First-principles data

Mn6PdBi6 intermetallic (P-62m, hexagonal)
functional: r2SCAN
ΔHf: -0.04 eV/atom

Ni4BeB (nickel beryllium boride) (I422, tetragonal)
functional: r2SCAN
ΔHf: -0.28 eV/atom

Pb2Sb4Te2Se3 (R-3m)
functional: PBE
ΔHf: -0.28 eV/atom

Lu2TeO6 (P-31c, trigonal)
functional: PBE
ΔHf: -2.38 eV/atom

GdMg2N2 (gadolinium magnesium nitride) (P-3m1, trigonal)
functional: r2SCAN
ΔHf: -0.92 eV/atom

cubic perovskite KNiF3 (Pm-3m, cubic)
functional: PBE
ΔHf: -2.20 eV/atom

tetragonal perovskite SrHfO3
functional: r2SCAN
ΔHf: -3.65 eV/atom
observed: SrHfO3 (Pnma): formation enthalpy -1784 kJ/mol (298 K, Kubaschewski's thermochemical tables)

CrTcF7 (chromium technetium fluoride) (Cmmm, orthorhombic)
functional: r²SCAN+U
ΔHf: -2.62 eV/atom

PdPt2Cl6 (C2/m)
functional: r²SCAN+rVV10
ΔHf: -0.58 eV/atom

Ca2FeCrO4 (I4/mmm)
functional: r2SCAN
ΔHf: -2.43 eV/atom

BiSb2Se2 (C2/m, monoclinic)
functional: r²SCAN+D4
ΔHf: -0.25 eV/atom

Ba3FeRuO7 (barium iron ruthenium oxide) (I4mm, tetragonal)
functional: r2SCAN
ΔHf: -2.29 eV/atom

TiCu2 intermetallic (Cmcm, orthorhombic)
functional: r2SCAN
ΔHf: -0.13 eV/atom

Mg2VF6 (magnesium vanadium fluoride) (P4_2/mnm, tetragonal)
functional: r2SCAN
ΔHf: -3.57 eV/atom

Cs2UO4 (cesium uranium oxide) (I4/mmm, tetragonal)
functional: r²SCAN+U
ΔHf: -2.81 eV/atom
observed: formation enthalpy -458.9 kcal/mol, or -2.843 eV/atom

Ba2Rh9In7 intermetallic (P6/mmm, hexagonal)
functional: r2SCAN
ΔHf: -0.42 eV/atom

LiCo(SO4)F (P-1, triclinic)
functional: r2SCAN
ΔHf: -1.84 eV/atom

GdRhSi (P-6m2)
functional: PBE
ΔHf: -0.91 eV/atom

Sr2TiReO6 (strontium titanium rhenium oxide) (P4/mmm, tetragonal)
functional: r²SCAN+U
ΔHf: -2.94 eV/atom

ordered Cs0.5K0.5SrCl3 (Pmc2_1, orthorhombic)
functional: r²SCAN+rVV10
ΔHf: -2.66 eV/atom

Gd2YbTlN (gadolinium ytterbium thallium nitride) (P4/mmm, tetragonal)
functional: r2SCAN
ΔHf: -1.04 eV/atom

Ca3PbHfO6 (R-3c)
functional: r2SCAN
ΔHf: -2.84 eV/atom

Bi4MnTe4 (bismuth manganese telluride) (R-3m, rhombohedral)
functional: r²SCAN+rVV10
ΔHf: -0.26 eV/atom

Cs2Te (Pnma), no spin
functional: r2SCAN
ΔHf: -1.24 eV/atom
observed: Cs2Te (Pnma): formation enthalpy -363 kJ/mol (at 298.15 K, by solution calorimetry)